Calculated properties

Calculations on WMo7 [P2/m] with GGA-PBE yield a lattice parameter a of 2.740 Å, a lattice parameter b of 8.943 Å, a cell length c of 5.242 Å, a theoretical density of 11.23 g/cc, a mean nearest-neighbor separation of 2.736 Å and a conventional unit cell angle β of 100.0 °.

Calculations on wurtzite gallium nitride with GW (G0W0@PBE) yield a theoretical Eg (direct) of 2.929 eV. Experimentally, GaN (P63mc) has a band gap of 3.39 eV (2H, direct).

Calculations on a sheet of Pb2SSe (+1% uniaxial strain along a shortest lattice vector) with GGA-PBEsol yield an in-plane strain perpendicular to the loading direction of -0.639 %.

Calculations on CsRbF2 [R-3m] with RPBE yield a theoretical bandgap energy of 5.38 eV.

Calculations on tetragonal ordered SrHf0.5Ti0.5O3 [I4/m] (+1.6% biaxial strain in the (110) plane) with GGA-PBEsol yield a cell length c of 8.171 Å, a theoretical density of 6.403 g/cc, a mean nearest-neighbor separation of 2.110 Å, a min. Hf–1NN distance of 2.049 Å, a distance from Hf to its farthest first-shell neighbor of 2.084 Å and a perpendicular strain ε⊥ along the (110) normal of -0.875 %.

Calculations on tetragonal MgGeO2 [P4/nmm] with GGA-PBEsol (remark: doubtful: it includes the strain energy of another functional's geometry) yield a formation energy per atom of -1.65 eV/atom.

Calculations on ScPb2TaO6 [P4/mmm] (started as Pmmm) with r²SCAN yield an energy relative to the P4/mmm phase of 0.00 meV per atom.

Calculations on rhombohedral ScInGa2O6 [R3] with r²SCAN yield a theoretical bandgap energy of 3.22 eV.

With GFN1-xTB (tight binding), we obtain for rock-salt vanadium carbide a Hill shear modulus of 114.0 GPa, a Young's modulus E in the Hill approximation of 290.3 GPa, an elastic tensor component C11 of 404.6 GPa, an elastic tensor component C12 of 117.2 GPa, an elastic tensor component C44 of 97.66 GPa and a νH of 0.273. As measured, it has a shear modulus of 157 GPa (298 K), a Young's modulus of 430 GPa (cubic) and a Poisson's ratio of 0.22 (298 K).

With PET-MAD-S 1.6+D3(BJ) (machine-learned potential), we obtain for γ-silicon nitride [Fd-3m] an empirical Vickers hardness estimate of 39.65 GPa, a longitudinal wave velocity of the polycrystalline aggregate of 12.59 km/s, an isotropic aggregate VS of 8.021 km/s and a Debye temperature ΘD from the average sound velocity of 1304 K. Measurements on it find a hardness of 35.3 GPa (cubic spinel (c-Si3N4, γ)), a longitudinal speed of sound of 12.55 km/s (cubic spinel (gamma), ceramic, Brillouin scattering) and a transverse speed of sound of 7.84 km/s (cubic spinel (gamma), ceramic, Brillouin scattering). Measurements on Si3N4 (phase not stated) find a Debye temperature of 1248 K.

With GW (G0W0@PBEsol), we obtain for rhombohedral ordered In1.5Ga0.5S3 [R3] a theoretical bandgap energy of 0.70 eV.

Calculations on orthorhombic ordered Ge0.25Si0.75O2 [Pmmm] (at 10 GPa) with GGA-PBEsol yield a lattice parameter a of 2.715 Å, a lattice parameter b of 5.925 Å, a cell length c of 5.950 Å, a theoretical density of 4.942 g/cc, a mean nearest-neighbor separation of 1.770 Å and a min. Ge–1NN distance of 1.823 Å.